r2SCAN+D3(BJ)-ATM gives cadmium dichloride (CdCl2) (No. 156) a computed band gap of 4.26 eV. In experiments on CdCl2 (R-3m), the band gap is 6.4 eV (single crystal, near-normal-incidence reflectance). r2SCAN+rVV10 gives Mg2Co3Ga intermetallic (No. 166) (+2% biaxial strain in the (0001) plane) a density of states within about 0.2 eV of the Fermi level of 0.354 states/eV per atom, a spin polarisation near the Fermi level of -20.70 %, a largest spin moment on one atom of 1.628 μB, an energy relative to the unstrained cell of 9.489 meV/atom and a mean in-plane stress, positive in tension of 5.207 GPa. DFT-PBEsol gives SrHg2In2 intermetallic (No. 139) a lowest optical phonon at the zone centre (negative if imaginary) of 33.91 cm⁻¹. vdW-DF2 predicts that HgGaSSe (R3m) has a volume of 28.5 Å³ per atom. DFT-r2SCAN predicts that Mn4HgSeTe4 (I-4) (remark: not the ground state) has an energy of formation of -0.55 eV per atom. HSE12s predicts that Zn2Si (Fm-3m) (-1% biaxial strain in the (001) plane) has a lowest optical phonon at the zone centre (negative if imaginary) of 135.9 cm⁻¹. DFT-PBEsol predicts that ordered Cd0.6Zn0.4Te (No. 160) has a volume of 31.6 Å³ per atom. DFT-r2SCAN predicts that HfAg3S4 (hafnium silver sulfide) (No. 215) has a density of states within about 0.2 eV of the Fermi level of 0.763 states/eV per atom. DFT-r2SCAN predicts that silver gallium ditelluride (AgGaTe2) (No. 166) (remark: doubtful) has a resistivity from phonons at 300 K (in the basal plane) of 76.54 μΩ cm, a resistivity from phonons at 300 K (along c) of 78.07 μΩ cm, an electron-phonon coupling constant λ of 1.404 and an electrons' mean free path at 300 K of 1.922 nm. optB86b-vdW predicts that Na5Sn2 intermetallic (No. 166) has a density of states within about 0.2 eV of the Fermi level of 0.261 states/eV per atom. DFT-r2SCAN gives V3B4 (vanadium boride) (No. 71) (-2% uniaxial strain along [100]) a density of states within about 0.2 eV of the Fermi level of 0.388 states/eV per atom, an energy relative to the unstrained cell of 6.771 meV/atom and a uniaxial stress, positive in tension of -12.97 GPa. HISS predicts that TaW2Nb (C2/m) has a density of states within about 0.2 eV of the Fermi level of 0.660 states/eV per atom and a mean Fermi velocity of 6.698 10⁵ m/s. GW (G₀W₀@HSE06) predicts that ordered In0.5Al0.5As0.5Sb0.5 (No. 25) has a computed band gap of 1.06 eV. DFT (LDA) gives AlB2-type scandium diboride (+0.8% biaxial strain in the (0001) plane) a density of states within about 0.2 eV of the Fermi level of 0.304 states/eV per atom, a mean Fermi velocity of 6.035 10⁵ m/s, an energy relative to the unstrained cell of 2.146 meV/atom and a mean in-plane stress, positive in tension of 4.365 GPa. DFT-PBEsol gives Sr3Hf3Sb2P4 (No. 2) a volume of 24.1 Å³ per atom. DFT-PBEsol predicts that LiBa2AgBr6 (lithium barium silver bromide) (No. 146) has a mean electron mass of 0.34 electron masses. PBE0 predicts that Bi2ScO4F (No. 12) (on the lattice of Bi2TlO4F) has a computed smallest direct gap of 4.499 eV. rev-vdW-DF2 predicts that MgBeSe2 (Cm) has a computed band gap of 2.82 eV. rVV10 predicts that ordered ZrSSe0.5Te0.5 (No. 156) (+0.5% biaxial strain in the (0001) plane) has a lowest optical phonon at the zone centre (negative if imaginary) of 26.08 cm⁻¹. r2SCAN+D3(BJ) predicts that ordered SnTe0.5S0.75Se0.75 (No. 156) has a mean electron mass of 0.35 electron masses. DFT-PBEsol gives WC-type molybdenum mononitride a lowest optical phonon at the zone centre (negative if imaginary) of 507.2 cm⁻¹. DFT-PBEsol predicts that ordered Hf0.5Zr0.25Ti0.25N (No. 156) has an elastic constant C33 of 580.5 GPa, an elastic constant C44 of 115.0 GPa, a Poisson's ratio (Hill average) of 0.256, a longitudinal speed of sound in a polycrystal of 6.837 km/s, a transverse speed of sound in a polycrystal of 3.917 km/s and an elastic Debye temperature of 582.4 K. HSE12s predicts that Sr4GeS5 (No. 79) has a lowest optical phonon at the zone centre (negative if imaginary) of -49.27 cm⁻¹. DFT-PBEsol predicts that IrCu3 (Pmmm) has an energy of formation of 0.14 eV per atom.